Computed values

formula, space group, theory, computed band gap Eg [eV], experimental value
Rb2YScS4, R-3m, r²SCAN, 2.37, -
CsRb2Ag2GaSeS3, "P21/c, #14", HSE06, 3.03, -
GdBiFe2O6 (gadolinium bismuth iron oxide), "Pm, #6", HSE06, 3.24, "GdBiFe2O6 (alloy, Pnma): band gap = 1.8 eV (UV-vis absorption)"
AgNiCoO4 (silver nickel cobalt oxide), "P21, #4", HSEsol, 2.17, -
Cs2HgSnTe4 (cesium mercury tin telluride), "I-42m, #121", DD-RSH-CAM with spin-orbit coupling, 1.58, -
Sr4Sb2Se, I-42d, G0W0 with spin-orbit coupling, 2.01, -
Na8CaPd intermetallic, "Cmcm, #63", revTPSS, 0.00, -
Bi4Fe3CrO12 (bismuth iron chromium oxide), "P1, #1", r²SCAN, 1.29, -
CaTaSi4C2N5, "Cmc21, #36", HSE06, 2.22, -
Na5LiB6O12, C2, HSE06, 6.04, -
Ga4GeS4, "I-4, #82", HSE06, 2.85, -
NaMo3Tc3Te3Se5, "R3, #146", HSE06, 1.25, -